- rock-salt barium sulfide (space group Fm-3m, No. 225): PBE calculated band gap E<sub>g</sub> 2.2 eV; vs expt.: band gap 4.0 eV
- full-Heusler LiRhGa<sub>2</sub>: revTPSS calculated band gap E<sub>g</sub> 0.0 eV; vs expt.: band gap 0 eV (a metal, no gap)
- BeCdSSe (space group P3m1, No. 156), -0.75% equibiaxial strain in (0001): GW (G0W0@PBE) calculated band gap E<sub>g</sub> 2.0 eV
- InGaN<sub>2</sub> (space group P-4m2, No. 115), +2.4% uniaxial strain parallel to [001]: GW (G0W0@PBE) calculated band gap E<sub>g</sub> 0.8 eV; vs expt.: In0.5Ga0.5N (alloy, wurtzite, P63mc): band gap 1.75 eV (film, 295 K, optical absorption)
- Mo<sub>3</sub>Ru<sub>2</sub>Al (space group P4/mmm, No. 123): vdW-DF-C09 calculated band gap E<sub>g</sub> 0.0 eV
- GaAlSb<sub>2</sub> (space group P-4m2, No. 115): TPSS calculated band gap E<sub>g</sub> 0.5 eV
- body-centered cubic tin: rSCAN calculated band gap E<sub>g</sub> 0.0 eV; vs expt.: Sn (α, Fd-3m): band gap 0.0 eV (300 K)
- TiSi<sub>2</sub>C<sub>3</sub> (space group I-4m2, No. 119), -1% equibiaxial strain in (001): GLLB-SC calculated band gap E<sub>g</sub> 1.7 eV
- NiCu<sub>2</sub>Zn (space group P4/mmm, No. 123): LDA (VWN) calculated band gap E<sub>g</sub> 0.0 eV
- B2 NiAl (space group Pm-3m): WC calculated band gap E<sub>g</sub> 0.0 eV; vs expt.: band gap 0 eV (CsCl structure, metallic, no gap)
- HfNiGe (space group F-43m, No. 216): GW (G0W0@PBE) calculated band gap E<sub>g</sub> 1.2 eV
- rutile-type silica, -1.2% uniaxial strain parallel to [110]: AM05 calculated band gap E<sub>g</sub> 5.3 eV; vs expt.: unstrained SiO2 (P42/mnm): optical gap 8.75 eV (single crystal, 290 K, optical absorption threshold)
- TiS (space group P4/nmm): PBE calculated band gap E<sub>g</sub> 0.0 eV
- zinc-blende AlAs (space group F-43m), at 4 GPa: HSE06 calculated band gap E<sub>g</sub> 2.0 eV; vs expt.: AlAs (zincblende, F-43m) at ambient pressure: band gap 2.15 eV (298 K)
- AlBN<sub>2</sub> (space group P3m1, No. 156), ε = -2.25% along [1-100], all other strain components zero: r2SCAN calculated band gap E<sub>g</sub> 4.6 eV
- Mg<sub>3</sub>PbSe<sub>4</sub> (space group P-43m, No. 215): GW (G0W0@PBE) calculated band gap E<sub>g</sub> 2.4 eV
- zinc-blende boron phosphide (space group F-43m, No. 216), -0.75% uniaxial strain parallel to [111]: HSE06@PBE calculated band gap E<sub>g</sub> 1.9 eV; vs expt.: unstrained BP (F-43m): band gap 2.0 eV (300 K)
- Ta2TiCN2 (space group P-6m2): PBEsol calculated band gap E<sub>g</sub> 0.0 eV
- HfNbB<sub>4</sub> (space group Pmmm, No. 47): RPBE calculated band gap E<sub>g</sub> 0.0 eV
- TaNb<sub>3</sub> (space group P4/mmm, No. 123), with the lattice vectors of TaMo<sub>3</sub>: PBE+SOC calculated band gap E<sub>g</sub> 0.0 eV
- NaZnAs (space group P4/nmm, No. 129), -1.5% equibiaxial strain in (001): HSE06@PBE calculated band gap E<sub>g</sub> 1.2 eV
- zinc-blende aluminum antimonide, +2.25% uniaxial strain parallel to [111]: HSE06@PBE calculated band gap E<sub>g</sub> 1.6 eV; vs expt.: unstrained AlSb (zincblende, F-43m): band gap 1.6 eV (0 K)
- rock-salt lithium chloride (space group Fm-3m, No. 225): PBE calculated band gap E<sub>g</sub> 6.3 eV; vs expt.: band gap 9.4 eV
- L10 PdZn (space group P4/mmm): PBE calculated band gap E<sub>g</sub> 0.0 eV
- Li8Se3O (space group Pm-3m): HSE06+D3(BJ) calculated band gap E<sub>g</sub> 3.4 eV
- BeZnS<sub>2</sub> (space group P3m1, No. 156): PBE0@PBE calculated band gap E<sub>g</sub> 5.0 eV
- fluorite-type tin dioxide: PBEsol (remark: doubtful: the gap is so narrow that the bands may be crossed or inverted) calculated band gap E<sub>g</sub> 0.1 eV; vs expt.: SnO2 (rutile, P42/mnm): band gap 3.59 eV
- SiGe (space group P-6m2, No. 187): HSE06 calculated band gap E<sub>g</sub> 1.0 eV; vs expt.: Si0.5Ge0.5 (alloy, amorphous): optical gap 1.45 eV (film, hydrogenated a-Si,Ge:H, about 50 at.% Ge, glow discharge, Tauc plot)
- Ti2In (space group I4/mmm): PBEsol calculated band gap E<sub>g</sub> 0.0 eV
- NaMgAs (space group P4/nmm, No. 129), +1% equibiaxial strain in (001): HSE06@PBE calculated band gap E<sub>g</sub> 1.7 eV
- LaAu (space group Cmcm): r2SCAN calculated band gap E<sub>g</sub> 0.0 eV
- antifluorite rubidium telluride (space group Fm-3m, No. 225): GW (G0W0@PBE) calculated band gap E<sub>g</sub> 3.4 eV; vs expt.: Rb2Te (phase not stated): band gap 3.3 eV